First-principles data

[HSE06] MgNiO2 (Pmmm): magnetization M = 0.00 μB/atom
[PET-OMat-S+D3(BJ) (machine-learned potential)] triclinic C12H10Cl2HgN2O4 (P-1), -3% biaxial strain in the (001) plane: mean atomic volume = 10.8 Å3/atom; vs observed: unstrained C12H10Cl2HgN2O4 (P-1): volume 11.63 Å³/atom (298 K, diffraction)
[HSE06] tetragonal RhTi, -1.5% uniaxial strain along [001]: computed energy band gap = 0.00 eV; vs observed: unstrained RhTi (phase not stated): band gap 0 eV (a metal, no gap)
[AM05] trigonal K2CsI3 (P-3m1): reciprocal of the direction-averaged inverse hole effective mass = 1.333 m₀, G_H = 4.84 GPa, Young's modulus (Voigt–Reuss–Hill average) = 12.33 GPa, elastic stiffness c11 = 14.86 GPa, elastic stiffness c12 = 5.19 GPa
[DD-PBE0] orthorhombic dialuminium titanium pentaoxide (Al2TiO5) (Pnnm), on the lattice of Al2SiO5: computed energy band gap = 6.93 eV
[rMS-RPBEl] orthorhombic strontium dioxide (SrO2) (Pnma) (remark: doubtful: the k-points may have missed a band edge, or a crossing of bands): electron effective mass m* = 1.15 m₀
[LDA] cubic Co4IrTa (F-43m), +1.5% biaxial strain in the (001) plane (remark: doubtful): magnetocrystalline anisotropy energy (positive for an easy axis) = 0.063 meV per atom, volumetric magnetocrystalline anisotropy K_mc (positive for easy axis, negative for easy plane) = 0.869 MJ/m³, element-resolved orbital moment for the most magnetic element = 0.044 μB, elastic strain energy = 7.248 meV per atom, ⟨σ_∥⟩ (tension positive) = 6.639 GPa
[HSE06] trigonal MnLiK2H6 (P-3m1): electron effective mass m* = 0.97 m₀
[SevenNet-0 (machine-learned potential)] tetragonal InAu4Ca5 (P4/mmm): lowest optical phonon frequency at Γ (imaginary shown as negative) = 25.78 1/cm
[OFR2] rhombohedral AuFe (R-3m), spins ferromagnetic: mean atomic volume = 14.7 Å3/atom
[MACE-MPA-0+D3(BJ) (machine-learned potential)] monoclinic C5H12N2S (P2_1/c), at 2 GPa: lowest optical phonon frequency at Γ (imaginary shown as negative) = 30.80 1/cm
[HSE06] monoclinic CdSn2O2I2 (C2/m): computed smallest direct gap = 2.529 eV